Calculated properties

Calculations on Hg2SO4 in P2/c (-2% biaxial strain in the (001) plane) with r2SCAN+D3(BJ) yield an electron effective mass of 0.40 mₑ. With DFT (r2SCAN), we obtain for In2N5Sc2Y in Imm2 (-2% (001) biaxial strain) a lattice parameter along the a axis of 3.219 Å, a unit-cell edge length b of 4.587 Å, a c of 16.54 Å, a crystallographic density Dx of 6.506 g/cm3, a nearest-neighbor distance averaged over all atoms of 2.271 Å and a shortest Sc–X distance (X in the first shell) of 2.250 Å. Calculations on MoO9W2 in Cmmm ([010] axis strained uniaxially by -2.4%) with HSE06@PBE yield a computed minimum vertical band gap of 2.610 eV. With DFT-PBEsol, we obtain for BaCaO6Zr2 in P4/mmm (in the BaSrZr2O6 lattice) a bulk elastic modulus of 156 GPa. Calculations on chromium disulfide in Fd-3m (initial space group Fd-3m) with DFT (LDA) yield a computed electronic band gap of 0.00 eV. With DFT-PBEsol, we obtain for MgZnSi2N4 in Pc (at 5 GPa) a mh* (harmonic average over directions) of 1.117 mₑ. With DFT-PBEsol, we obtain for NbO5Ta in P21/m a shortest Ta–X distance (X in the first shell) of 1.929 Å and a distance from Ta to its farthest first-shell neighbor of 2.150 Å. With DFT-PBEsol, we obtain for HfV4N5 in Immm (on the lattice of HfTi4N5) a nearest-neighbor distance averaged over all atoms of 2.063 Å and an average V-site bond length (6 nearest neighbors) of 2.130 Å. Calculations on molybdenum mononitride in P63/mmc (+2% (0001) biaxial strain) with DFT-PBEsol yield an average volume per atom of 10.1 Å^3/atom. Experiment gives unstrained MoN (P63mc) a volume of 10.01 Å³/atom (diffraction). With PET-OMat-S (machine-learned potential), we obtain for MoN2Ti in Cc a bulk elastic modulus of 269 GPa. With DFT (r2SCAN), we obtain for Cs2F3I3Pt in Fmm2 (remark: doubtful) a mh* (harmonic average over directions) of 0.657 mₑ. With hybrid DFT (HSE06), we obtain for InAlAsSb in Pmm2 (-0.5% biaxial strain in the (001) plane) a computed minimum vertical band gap of 0.592 eV. Calculations on GeO6PbZn2 in R3 with DFT-PBE yield a formation energy from the elements of -1.25 eV/atom. With PET-OMat-S (machine-learned potential), we obtain for CoF11NaZr2 in C2/m ([010] axis strained uniaxially by +2%) a strain energy Es of 2.125 meV per atom and a tension-positive uniaxial stress of 2.257 GPa. Calculations on BaO6SrZr2 in Pmm2 ([010] axis strained uniaxially by -1.5%) with DFT-PBEsol (remark: doubtful) yield a mh* (harmonic average over directions) of 1.375 mₑ. With hybrid DFT (HSE06), we obtain for AgGaSSe in C2 (atomic ordering with C2 symmetry) a computed electronic band gap of 1.57 eV. In the lab, AgGaSSe (alloy, I-42d) shows a band gap of 2.33 eV (nanostructure, UV-vis absorption edge extrapolation). Calculations on MnNi in P4/mmm with r2SCAN+rVV10 yield an average volume per atom of 11.8 Å^3/atom. In the lab, MnNi (P4/mmm) shows a volume of 11.89 Å³/atom (diffraction). Calculations on Ge2Ni3PtSi2 in P4mm ((001) plane strained biaxially by -3%, remaining dimensions unchanged) with DFT-PBE (remark: doubtful) yield a shortest Pt–X distance (X in the first shell) of 2.452 Å. Calculations on C4MoTa2V in C2/m with DFT (r2SCAN) yield an average volume per atom of 10.5 Å^3/atom. With SevenNet-0 (machine-learned potential), we obtain for gold in I4/mmm an average volume per atom of 18.4 Å^3/atom. Experimentally, Au (Fm-3m) has a volume of 16.96 Å³/atom (diffraction). With DFT (LDA), we obtain for AuLaSSe in Amm2 (at p = 1 GPa) an average volume per atom of 21.7 Å^3/atom. With rev-vdW-DF2, we obtain for Mo3Te8W in Pmm2 (remark: doubtful) an electron effective mass of 0.48 mₑ. Calculations on GaBNAs in P-6m2 with DFT-PBEsol yield an electron effective mass of 0.29 mₑ. With DFT (r2SCAN), we obtain for CrGa6LaNd in F-43m (remark: doubtful: it includes the strain energy of another functional's geometry) a formation energy from the elements of -0.56 eV/atom. With hybrid DFT (HSE06), we obtain for AsB2Sb in P-4m2 a computed minimum vertical band gap of 1.505 eV. With DFT-PBE, we obtain for Be2ClGaN2 in P-6m2 a computed minimum vertical band gap of 1.154 eV. Calculations on nickel digermanide in Cmce with MACE-MPA-0 (machine-learned potential) yield an average volume per atom of 15.4 Å^3/atom. With MACE-MPA-0+D3(BJ) (machine-learned potential), we obtain for LaNb2O8Sc in C2 a shear modulus (VRH average) of 49.98 GPa and a Hill Young's modulus EH of 134.2 GPa. With r2SCAN+rVV10, we obtain for B2 nickel monoaluminide in Pm-3m (at p = 4.5 GPa) an average volume per atom of 11.4 Å^3/atom. Experimentally, NiAl (Pm-3m) at ambient pressure has a volume of 11.96 Å³/atom (diffraction). With DFT (r2SCAN), we obtain for Cl6GeMn in R3 a largest local magnetic moment (spin contribution) of 4.488 μ_B. Calculations on Cd4S2SeTe in Pm (at p = 1.5 GPa) with PBE+D3(BJ) yield a computed minimum vertical band gap of 0.296 eV. Calculations on germanium nitride in P31c with PET-MAD-S 1.6 (machine-learned potential) yield a bulk elastic modulus of 180 GPa. Experiment gives it a bulk modulus of 178 GPa (α).